Calculated properties

Zn4PbSeTe4 (space group I4/mmm) | SCAN (remark: doubtful: it includes the strain energy of another functional's geometry) | heat of formation: -0.2 eV per atom
LaYSbSe (space group P2/m) | AM05 | N(E) within ~0.4 eV of EF: 0.446 states/eV per atom
InScSSe (space group R3m) | SevenNet-0 (machine-learned potential) | heat of formation: -1.3 eV per atom
MgSc2GeO6 (space group R-3) | HLE16 | hole effective mass (harmonic mean over directions): 4.417 m_e
In4SOTe4 (space group Imm2) | MACE-MPA-0+D3(BJ) (machine-learned potential) | mean atomic volume: 38 A^3/atom
Zn2AgRu (space group Fm-3m) | PET-MAD-S 1.6 (machine-learned potential) | B0: 144 GPa
Ga2ZnInBa (space group F222) | PBEsol | N(E) within ~0.4 eV of EF: 0.344 states/eV per atom | maximum zone-centre phonon frequency ω_max of the modelled cell: 206.8 cm-1
YAlIn2F8 (space group P-1) | PET-MAD-S 1.6 (machine-learned potential) | polycrystalline shear modulus in the Voigt-Reuss-Hill approximation: 18.63 GPa | polycrystalline Young's modulus (Hill): 45.64 GPa | maximum zone-centre phonon frequency ω_max of the modelled cell: 585.7 cm-1 | Poisson's ratio (Voigt–Reuss–Hill average): 0.225 | isotropic aggregate VP: 3.451 km s⁻¹ | speed of sound (shear waves, polycrystal): 2.056 km s⁻¹
Al6OsFe2Ti2Hf (space group Cm) | PBEsol | polycrystalline shear modulus in the Voigt-Reuss-Hill approximation: 60.10 GPa | polycrystalline Young's modulus (Hill): 160.8 GPa | maximum zone-centre phonon frequency ω_max of the modelled cell: 426.6 cm-1 | energy of mixing ΔE_mix (reference states: HfTi2Os3Al6 and HfTi2Fe3Al6, both in space group Imm2): -4.054 meV atom⁻¹ | Poisson's ratio (Voigt–Reuss–Hill average): 0.337 | isotropic aggregate VP: 5.791 km s⁻¹
ordered Mg0.5Cd0.5O (space group R3m) | PBEsol | B0: 107 GPa
As2Sb2S3Se3 (space group R3m) | LDA | average electron effective mass: 0.23 m_e
SnCoSm3 (space group Pm-3m) | PBEsol (remark: doubtful) | N(E) within ~0.2 eV of EF: 6.240 states/eV per atom | spin polarization near the Fermi level: 95.68 % | maximum atom-resolved spin moment: 5.462 Bohr magnetons
Hf2Sn (space group Cmmm), +1% biaxial strain in the (100) plane | HSE06 (remark: without LO-TO splitting) | highest phonon wavenumber at q = 0 (without LO–TO splitting): 173 cm-1
InRbAsH (space group P3m1) | PBEsol (remark: doubtful) | static dielectric constant ε0: 13
ordered Hf0.5Zr0.5S2 (space group C2/c) | rev-vdW-DF2 | lowest zone-centre optic mode frequency (negative when imaginary): 60.69 cm-1
GeSnSe2 (space group C2/m) | rev-vdW-DF2 | mean atomic volume: 26 A^3/atom
BaHOI (space group P6_3mc) | SG4 | mean atomic volume: 25 A^3/atom
ordered In0.5Al0.5P (space group R3m) | LDA | mean atomic volume: 22 A^3/atom
tetradymite-type Bi2Se2Te, +0.75% biaxial strain in the (0001) plane | r2SCAN+D3(BJ) | mean atomic volume: 31 A^3/atom; vs lab value: unstrained Bi2Se2Te (R-3m): volume 29.43 Å³/atom (diffraction)
TiTa2V3C3 (space group P3m1) | r2SCAN+SOC | heat of formation: -0.6 eV per atom
InSiS3 (space group C2/m) | HSE06+D3(BJ) | mean atomic volume: 21 A^3/atom
GaCo3Sc2 (space group R-3m), at 2.5 GPa | CHGNet 0.3.0 (machine-learned potential) (remark: without LO-TO splitting) | highest phonon wavenumber at q = 0 (without LO–TO splitting): 267 cm-1
L12 Pd3Pt | r2SCAN+SOC | mean atomic volume: 15 A^3/atom
In6Ir (space group P4/mmm), -3% biaxial strain in the (110) plane | HSE06 (remark: doubtful) | E_strain: 13.63 meV atom⁻¹